In2O3 in C2/m was studied in HSE06@PBE, where its calculated band gap equals 2.45 eV. When In2O3 (Ia-3) is measured, the band gap is 2.6 eV.
Within PBE, HfZr2VN4 in #99 ((001) biaxial strain, ε = +2%) is found to have a calculated band gap of 0.00 eV.
Hf3Mo2N5 in #71 (lattice fixed to that of Hf3Ti2N5) was studied in MS2, where its calculated band gap equals 0.00 eV.
Within PBE, Pb3HfZr2O9 in #123 is found to have a calculated band gap of 2.35 eV.
wurtzite indium phosphide in #186 was studied in PBEsol, where its calculated band gap equals 0.63 eV. In experiments on InP (P63mc), the band gap is 1.42 eV (nanostructure, 300 K, photoluminescence).
Within PBE, Cu2ScAlO4 in #12 (under uniaxial strain of -0.5% in the [010] direction) is found to have a calculated band gap of 2.02 eV.
RuFeSe4 in P2/m was studied in PBE, where its calculated band gap equals 0.41 eV.
Sr2HfSnO6 in #225 (under 6 GPa pressure) was studied in GW (G₀W₀@PBE), where its calculated band gap equals 5.75 eV.